Mn$_{2}$Cd$_{4}$S$_{3}$Se$_{3}$ in P3m1, in the Cd$_{4}$Zn$_{2}$S$_{3}$Se$_{3}$ lattice
functional: PBEsol0
maximum local spin moment: 4.497 Bohr magnetons

Cr$_{12}$Fe$_{11}$C$_{6}$ (chromium iron carbide) in Fm-3m
functional: PBE
cell length a: 10.42 Å

Sn$_{3}$S$_{4}$Se$_{2}$, free-standing 2D crystal
functional: PBE
remark: doubtful
valence band maximum below the vacuum level: 6.10 eV

ZrHfN$_{2}$I$_{2}$, free-standing 2D crystal
functional: PBE0@PBE
calculated band-gap energy: 2.56 eV

K2NiF4-type dirubidium manganese tetrafluoride
functional: PBE
remark: doubtful
hole effective mass m$_{h}$* harmonically averaged over directions: 7.672 mₑ

WPtS$_{4}$ (tungsten platinum sulfide) in C2/m, 3 GPa
functional: PBE+D3(BJ)
density: 7.813 g/cc
mean nearest-neighbour (NN) spacing: 2.360 Å
average nearest-neighbor distance at the 6-coordinate Pt site: 2.425 Å

GeTiO$_{4}$ in Pmn2$_{1}$
functional: MACE-MPA-0 (machine-learned potential)
V/N: 10.2 Å³ per atom

PbGe$_{3}$ (lead germanide) in P3m1, in the SnGe$_{3}$ lattice
functional: LDA
calculated band-gap energy: 0.00 eV

ordered RuGe$_{0.75}$Sn$_{0.25}$ in R3, +1.6% isotropic strain within the (0001) plane
functional: MACE-MPA-0 (machine-learned potential)
energy relative to the unstrained structure: 7.503 meV/atom
mean in-plane stress (negative in compression): 4.700 GPa

ZnTlGaO$_{4}$ (zinc thallium gallium oxide) in R3m, uniaxial [11-20] strain of +2%, laterally clamped
functional: vdW-DF-cx
remark: doubtful: the gap is so narrow that the bands may be inverted
hole effective mass m$_{h}$* harmonically averaged over directions: 1.984 mₑ

NbVC in P3m1
functional: vdW-DF-cx
N(E) within ~0.2 eV of E$_{F}$: 0.563 states/eV per atom

WSSe in P-6m2
functional: HSE06
calculated lowest direct bandgap: 1.410 eV
experiment: WSSe (alloy, P63/mmc): optical gap 1.77 eV (1 layer, micro-photoluminescence peak)